Calculated properties

* monoclinic ZrSeS₄ (space group P2/m): HSE06+D3(BJ) (remark: without LO-TO splitting) maximum zone-center phonon frequency (no LO-TO splitting) 357 cm-1
* monoclinic TiIn₂F₆ (space group C2/m): optB88-vdW (remark: doubtful: it relaxed to a cell whose proportions differ from the given one's by over 8%; without LO-TO splitting) maximum zone-center phonon frequency (no LO-TO splitting) 569 cm-1
* KMg4SbBi2 (space group P4/mmm), +0.8% uniaxial strain along [001]: WC (remark: without LO-TO splitting) maximum zone-center phonon frequency (no LO-TO splitting) 264 cm-1
* Cs2TiSe3 (space group Cmcm), +2% biaxial strain in the (010) plane: r²SCAN (remark: without LO-TO splitting) maximum zone-center phonon frequency (no LO-TO splitting) 356 cm-1
* orthorhombic PdPt₅ (space group Cmmm), +3% shear strain between [001] and [100]: PET-MAD-S 1.6 (machine-learned potential) (remark: without LO-TO splitting) maximum zone-center phonon frequency (no LO-TO splitting) 192 cm-1
* monoclinic FeMn₂CrTa₂ (space group C2/m): r²SCAN (remark: doubtful; without LO-TO splitting) maximum zone-center phonon frequency (no LO-TO splitting) 396 cm-1
* antifluorite magnesium silicide, -1.2% uniaxial strain along [001]: WC (remark: without LO-TO splitting) maximum zone-center phonon frequency (no LO-TO splitting) 283 cm-1; vs lab value: unstrained Mg2Si (Fm-3m): highest zone-centre phonon 266.9 cm⁻¹ (300 K, infrared-active TO mode)
* monoclinic RhIr₅Si₄ (space group C2/m), +1.2% biaxial strain in the (001) plane: PET-OMat-S (machine-learned potential) (remark: without LO-TO splitting) maximum zone-center phonon frequency (no LO-TO splitting) 451 cm-1